| Formula | Symmetry | Method | Atomic volume [Å³ per atom] | experimental value |
|---|---|---|---|---|
| Zr12P13Se11 | Pmm2, orthorhombic | r²SCAN+rVV10 | 18.3 | - |
| KNdTe4 | P4/nbm, tetragonal | r²SCAN+rVV10 | 34.7 | volume = 34.78 Å³/atom (diffraction) |